[HSE06+D3] gold monosulfide (AuS) (C2/m), -2.25% isotropic strain within the (100) plane: theoretical band gap = 1.47 eV
[HSE06] delafossite silver aluminate (R-3m), (10-10)-plane biaxial strain: +2.4%, cell clamped out of plane: theoretical band gap = 2.55 eV [experiment: unstrained AgAlO2 (3-layer polytype, R-3m): band gap 3.2 eV (powder, diffuse reflectance)]
[HSE06] LaHfAu2Ga2 (P-6m2): theoretical band gap = 0.00 eV
[HSE06] Ge1 O4 Rh1 (Cmmm), +2% [010] uniaxial strain: theoretical band gap = 0.00 eV